DFT-HSE06 predicts that monoclinic Ca6Te5 in C2/m has a theoretical least direct gap of 0.89 eV, a theoretical band gap with spin-orbit coupling of 0.75 eV and a theoretical least direct gap with spin-orbit coupling of 0.88 eV.

DFT-r2SCAN gives tetragonal Y4ScAl5 in P4/mmm a field gradient Vzz (Sc) of 0.57 ×10²¹ V/m², a field gradient's asymmetry (Sc) of 0.00, a quadrupole coupling size (Sc) of 3.05 MHz and a highest NQR line (Sc) of 0.654 MHz.

DFT-r2SCAN predicts that Pd3Zn2 in P4/mmm has a bulk modulus of 164 GPa.

r2SCAN+rVV10 predicts that KBa2P in R3m has a formation energy of -0.8 eV per atom.

DFT-r2SCAN predicts that monoclinic Y3IrSi3 in C2/m has a states at the Fermi level of 0.49 per eV per atom.

r2SCAN+rVV10 gives monoclinic Tl3Mg2PaSe6 in C2/m a formation energy of -1.1 eV per atom.

As measured, LaWN3 (R3c) has a band gap of 1.2 eV (powder). DFT-HSE06 predicts that LaWN3 in Amm2 has a theoretical band gap of 0.0 eV.

DFT-r2SCAN gives hexagonal LaMn2Ir3 in P6/mmm a width of hyperbolic range of 0.00 eV and a mean interband ε2 from 800 to 2500 nm of 48.

DFT-r2SCAN gives rhombohedral Rb2Eu(CO3)2 in R-3m a formation energy of -2.1 eV per atom.

DFT-r2SCAN predicts that tetragonal RhIn5 in I4/mcm has a permittivity at 633 nm (ε1) of -3.4 and a permittivity at 633 nm (ε2) of 37.

Experimentally, Sr2FeO3Cl (P4/nmm) has an ordered moment of 3.93 μB (for Fe, at 4 K, by neutron diffraction, on a powder). DFT-HSE06 gives tetragonal Sr2FeO3Cl in P4/nmm a sizes of the largest moments within atomic spheres (Fe) of 3.82 μB and a sizes of the largest moments within atomic spheres (O) of 0.20 μB.

r2SCAN shifted to the HSE06 gap + SOC gives monoclinic CuHgPaTe3 in P2_1/m a refractive index at long wavelengths of 3.49, an electronic permittivity of 12.2, a refractive index at 589 nm of 3.61, a birefringence at long wavelengths of 0.463, a birefringence at 589 nm of 0.400 and an onset of direct absorption at 1 per μm of 0.86 eV.